| crystal | space group | case | theory | remark | result | experimental value |
|---|---|---|---|---|---|---|
| rock salt GaTe | Fm-3m, no. 225 | Pb atom occupying a Ga lattice site, 1 in every 27 substituted | DFT-PBEsol | doubtful | average DOS within approximately ±0.4 eV of the Fermi level 0.464 states/eV per atom | - |
| triclinic Cd2Ag4Si2SeSTe6 | P1, no. 1 | - | DFT-PBEsol | doubtful: the gap is so narrow that the bands may be inverted | electron effective mass m* 0.08 m_0 | - |
| tetragonal Bi2Eu3S4F4 | I4/mmm, no. 139 | - | rVV10 | - | net spin moment 1.55 μ_B/atom | saturation moment per atom = 1.291 μB (polycrystal, saturation value of a Brillouin fit to M(H) at 5 K) |
| FeNiCu2 | P4mm | (110) surface, 5.3 Å film | DFT-PBEsol | - | surface formation energy 2.21 J m-2 | - |
| cubic intermetallic Ir2ZnGa | Fm-3m, no. 225 | neutral Ir-on-Zn antisite defect, 32-atom simulation cell | HSE12s | - | average DOS within approximately ±0.4 eV of the Fermi level 0.206 states/eV per atom | - |
| orthorhombic strontium copper oxide SrCu2O3 | Cmmm, no. 65 | C atom occupying an O lattice site (6-fold site), dopant: C, 16.7% | AM05 | - | average DOS within approximately ±0.4 eV of the Fermi level 0.490 states/eV per atom | - |
| tetragonal intermetallic TiTa2Ru4Al | P4/mmm, no. 123 | - | DFT (r2SCAN) | - | calculated VBM–CBM gap 0.00 eV | - |
| trigonal tantalum molybdenum arsenide TaMoAs2 | P-3m1, no. 164 | - | DFT (r2SCAN) | - | average DOS within approximately ±0.2 eV of the Fermi level 0.411 states/eV per atom; average Fermi velocity 4.574 10⁵ m/s | - |